First-principles data

We ran LDA on AgPdSn (F-43m) (on the lattice of AgAuSn) and found that its near-Fermi-level density of states (DOS, window half-width ≈ 0.2 eV) is 0.449 states/eV per atom, its mean Fermi velocity ⟨vF⟩ is 9.746 10⁵ m/s, its VRH shear modulus G is 11.40 GPa, its modulus of elasticity (Hill average) is 32.54 GPa, its second-order elastic constant C11 is 87.42 GPa and its second-order elastic constant C12 is 67.39 GPa.
When RuAl3 (P6_3/mmc, #194) (-2% biaxial strain in the (11-20) plane) is calculated with r²SCAN, the near-Fermi-level density of states (DOS, window half-width ≈ 0.2 eV) is 0.259 states/eV per atom and the average in-plane stress (tensile positive) is -6.645 GPa.
When CoFe6 (R-3m, #166) is calculated with r²SCAN-L, the near-Fermi-level density of states (DOS, window half-width ≈ 0.2 eV) is 1.670 states/eV per atom.
When alpha-NbPd3 is calculated with r²SCAN, the near-Fermi-level density of states (DOS, window half-width ≈ 0.2 eV) is 0.455 states/eV per atom and the mean Fermi velocity ⟨vF⟩ is 4.726 10⁵ m/s.
When LaCo2 (Fd-3m, #227) (spins alternating (001) planes) is calculated with r²SCAN, the near-Fermi-level density of states (DOS, window half-width ≈ 0.2 eV) is 0.831 states/eV per atom and the largest on-site spin moment is 0.967 μB.
When CaMnIrGe2 (I-4m2, #119) is calculated with BLYP, the near-Fermi-level density of states (DOS, window half-width ≈ 0.2 eV) is 0.350 states/eV per atom, the spin polarisation in the vicinity of the Fermi level is -7.43 % and the largest on-site spin moment is 2.755 μB.
Measurements on unstrained SrRuO3 (perovskite, Pnma) find an ordered moment of 1.4 μB (for Ru, neutron diffraction). When tetragonal perovskite SrRuO3 (I4/mcm, #140) (+2.4% biaxial strain in the (100) plane, other dimensions held) is calculated with r²SCAN, the near-Fermi-level density of states (DOS, window half-width ≈ 0.2 eV) is 0.280 states/eV per atom, the spin polarisation in the vicinity of the Fermi level is -70.80 %, the largest on-site spin moment is 1.514 μB, the ΔE vs. the undeformed cell is 16.63 meV atom⁻¹ and the average in-plane stress (tensile positive) is 8.948 GPa.
We ran HISS on Gd2Cu2AlGa5 (Amm2, #38) and found that its near-Fermi-level density of states (DOS, window half-width ≈ 0.2 eV) is 0.201 states/eV per atom and its largest on-site spin moment is 7.138 μB.
We ran LDA on Ag2Te3 (Immm, #71) and found that its near-Fermi-level density of states (DOS, window half-width ≈ 0.2 eV) is 0.292 states/eV per atom.
When ZrNi3Ge2Si2 (Pm, #6) (+3.6% shear strain between [010] and [100]) is calculated with MS0, the near-Fermi-level density of states (DOS, window half-width ≈ 0.2 eV) is 0.371 states/eV per atom.
When BaCaBi (P4/nmm, #129) is calculated with HSE06, the near-Fermi-level density of states (DOS, window half-width ≈ 0.2 eV) is 1.568 states/eV per atom, the VRH shear modulus G is 10.59 GPa, the modulus of elasticity (Hill average) is 27.36 GPa, the second-order elastic constant C11 is 41.79 GPa, the second-order elastic constant C12 is 17.09 GPa and the second-order elastic constant C13 is 11.77 GPa.
We ran HSE06 on Y3CoAl3Si2 (P-62m, #189) (+1.5% shear strain between [0001] and [1-100]) and found that its near-Fermi-level density of states (DOS, window half-width ≈ 0.2 eV) is 0.188 states/eV per atom, its ΔE vs. the undeformed cell is 1.427 meV atom⁻¹ and its shear stress component is 1.634 GPa.
When Mo4AlSn (I422) is calculated with PBEsol, the near-Fermi-level density of states (DOS, window half-width ≈ 0.2 eV) is 0.914 states/eV per atom, the VRH shear modulus G is 39.96 GPa, the modulus of elasticity (Hill average) is 111.4 GPa, the second-order elastic constant C11 is 216.2 GPa, the second-order elastic constant C12 is 200.3 GPa and the second-order elastic constant C13 is 111.1 GPa.
When Pd4NiCuSn2 (Pmmm, #47) is calculated with HISS, the near-Fermi-level density of states (DOS, window half-width ≈ 0.2 eV) is 0.293 states/eV per atom.
In the lab, UAs (Fm-3m) shows an ordered moment of 2.2 μB (for U). When UAs (Fm-3m) is calculated with LDA, the near-Fermi-level density of states (DOS, window half-width ≈ 0.2 eV) is 3.253 states/eV per atom, the mean Fermi velocity ⟨vF⟩ is 1.172 10⁵ m/s, the spin polarisation in the vicinity of the Fermi level is 68.22 %, the largest on-site spin moment is 1.561 μB and the total energy with respect to the Pm-3m structure is -123.0 meV atom⁻¹.
We ran HSE06 on PtPdGe2 (Pmn2_1, #31) (+0.75% biaxial strain in the (001) plane) and found that its near-Fermi-level density of states (DOS, window half-width ≈ 0.2 eV) is 0.232 states/eV per atom, its ΔE vs. the undeformed cell is 1.275 meV atom⁻¹ and its average in-plane stress (tensile positive) is 1.597 GPa.